According to DFT (LDA), ordered PbGe0.25Sn0.75 (space group P2) has a bulk modulus K of 41 GPa. At the rMS-RPBEl level, zinc-blende GaN ((001) in-plane biaxial strain of -2.4%) shows a V/N of 11.3 Å³ per atom. Experiment gives unstrained GaN (P63mc) a volume of 11.52 Å³/atom (diffraction).